Simulation summary

In the lab, unstrained NbO6Pb2Sc (alloy, Pm-3m) shows a band gap of 3.2 eV (optical absorption edge). With PBE0, we obtain for NbO6Pb2Sc (Amm2) (+2% biaxial strain parallel to (001), zero out-of-plane strain) a computed band gap of 4.58 eV.
With HSE06@PBE, we obtain for SiGe3O8 (C2) (-1.6% biaxial strain in the (010) plane) a computed band gap of 5.51 eV.